Simulation summary

Task: estimate the SOGGA result for B2 Ce1 Mn3 (space group P6/mmm).
Answer: atomic volume 11.3 Å^3/atom

Task: estimate the HSE result for F1 H1 Mg1 (space group Pmn2_1).
Answer: atomic volume 10.6 Å^3/atom

Q: What does N12 give for Ni7 Ta6 (space group R-3m)?
A: The atomic volume is 13.4 Å^3/atom.

Q: What does HSE give for Ba1 S3 Sn1 (space group Cmcm)?
A: The atomic volume is 24.6 Å^3/atom.

Q: What does CHGNet 0.3.0 (machine-learned potential) give for Co1 Ir1 Lu2 (space group P4/mmm) (5 GPa)?
A: The atomic volume is 17.4 Å^3/atom.

In experiments on RuO2 (P42/mnm), the volume is 10.46 Å³/atom (diffraction).
Q: What does PET-OMAD-S (machine-learned potential) give for rutile ruthenium dioxide?
A: The atomic volume is 10.3 Å^3/atom.

Task: estimate the Stillinger-Weber (force field) result for ordered Hg0.2Zn0.8Te (space group R3m) (-1% strain applied along the [0001] axis).
Answer: atomic volume 29.3 Å^3/atom

Q: What does r²SCAN give for CsCdCO3H (space group P-6m2)?
A: The atomic volume is 15.9 Å^3/atom.

Task: estimate the HSEsol+SOC result for Fr2ZnCdAs2 (space group P-6m2) (+1% biaxial strain in the (0001) plane).
Answer: atomic volume 33.4 Å^3/atom

Task: estimate the vdW-DF2 result for ordered MoTiS1.5Te2.5 (space group P3m1).
Answer: atomic volume 26.6 Å^3/atom

Q: What does PET-OMat-S (machine-learned potential) give for vacancy-ordered double perovskite K2SnI6 (space group Fm-3m)?
A: The atomic volume is 45.5 Å^3/atom.

Q: What does HSE06+D3 give for S4 Se2 Sn2 Zr1 (space group C2/m) (ε_biax = +3% in the (001) plane)?
A: The atomic volume is 25.4 Å^3/atom.

Q: What does rVV10 give for Nb2 Ni1 S4 Se2 (space group C2/m)?
A: The atomic volume is 20.4 Å^3/atom.

Q: What does HSE give for Cu1 O4 Sc2 (space group I4/mmm)?
A: The atomic volume is 10.6 Å^3/atom.

Q: What does GGA-PBEsol give for Cd2 Sn1 Te5 Zn2 (space group P1) (Cm ordered phase, 37% dissimilar pairs)?
A: The atomic volume is 32.2 Å^3/atom.

Task: estimate the rev-vdW-DF2 result for ordered Hf0.5Zr0.5S0.25Se1.75 (space group P3m1).
Answer: atomic volume 24.6 Å^3/atom

Q: What does MS-B86bl give for As1 Co1 Ni1 (space group F-43m)?
A: The atomic volume is 12.9 Å^3/atom.

Task: estimate the PET-MAD-S 1.6 (machine-learned potential) result for Cs2PtF5 (space group P4/mmm).
Answer: atomic volume 22.2 Å^3/atom

Q: What does GGA-PBEsol give for C2 Si1 Zr1 (space group P3m1)?
A: The atomic volume is 13.2 Å^3/atom.

Task: estimate the vdW-DF-C09 result for Ga4 Sb2 Se1 Sn1 (space group I-42m).
Answer: atomic volume 28.4 Å^3/atom

Task: estimate the GGA-PBEsol result for N3 O1 Ta1 Y2 (space group Immm).
Answer: atomic volume 13.4 Å^3/atom

Task: estimate the GGA-PBEsol result for Pt3AuAs8 (space group R-3).
Answer: atomic volume 18.4 Å^3/atom

Q: What does PET-OMat-S (machine-learned potential) give for anti-Ruddlesden–Popper Ca4Bi2O (ε_biax = +4.5% in the (100) plane)?
A: The atomic volume is 28.9 Å^3/atom.

Q: What does r²SCAN give for Ag1 Au1 Cu3 In1 (space group P3m1)?
A: The atomic volume is 15.0 Å^3/atom.

Task: estimate the r²SCAN result for Ag3 Mn2 (space group I4/mmm) (remark: not the ground state).
Answer: atomic volume 16.7 Å^3/atom

In experiments on TaB2 (P6/mmm), the volume is 8.90 Å³/atom (diffraction).
Task: estimate the WC result for AlB2-type tantalum diboride (space group P6/mmm).
Answer: atomic volume 9.1 Å^3/atom

Task: estimate the r²SCAN result for Cu2 Ge1 Hg1 Se2 Te2 (space group Amm2) (+1.2% strain applied along the [100] axis).
Answer: atomic volume 26.0 Å^3/atom

Task: estimate the HSE result for Cd1 Pb4 S4 Te1 (space group I4/m).
Answer: atomic volume 27.1 Å^3/atom

Q: What does r²SCAN give for Ir1 Li1 O6 Si2 (space group R3)?
A: The atomic volume is 8.6 Å^3/atom.

When S (C2/c) is measured, the volume is 25.31 Å³/atom (163 K, diffraction).
Task: estimate the r2SCAN+D3(BJ) result for sulfur (space group C2/c).
Answer: atomic volume 24.5 Å^3/atom

Experiment gives As (R-3m) a volume of 21.53 Å³/atom (diffraction).
Task: estimate the r²SCAN result for simple cubic arsenic.
Answer: atomic volume 19.9 Å^3/atom

Q: What does PET-OMAD-S (machine-learned potential) give for As4 Te3 (space group R-3m) (ε_biax = +0.8% in the (0001) plane)?
A: The atomic volume is 25.0 Å^3/atom.